Simulation summary

r2SCAN predicts that GaZnAg6 (space group P-6m2) (6 GPa) has a computed bandgap of 0.00 eV.
PBEsol predicts that PdNbSi (space group Pnma) (biaxial ε∥ = -2.4%, (010) plane) has a computed bandgap of 0.00 eV.
HSE06+D3(BJ) gives C2H12F6N6Ti (space group C2/m) (4 GPa) a computed bandgap of 4.09 eV.
LDA gives SiHBr3 (space group P6_3) a computed bandgap of 4.38 eV.
vdW-DF-cx gives Mo2ZrO8 (space group C2/m) (uniaxial [001] strain of +1.6%) a computed bandgap of 2.83 eV.
PBEsol predicts that In2Ca6O (space group Fm-3m) (biaxial ε∥ = +2%, (110) plane) has a computed bandgap of 0.00 eV.
MN12-SX gives hcp Fe (sheared by +3.6% between the [11-20] and [1-100] axes) a computed bandgap of 0.00 eV. Measurements on unstrained Fe (Im-3m) find a band gap of 0 eV (a metal, no gap).
PBEsol gives Li2MgI4 (space group P-1) a computed bandgap of 2.42 eV.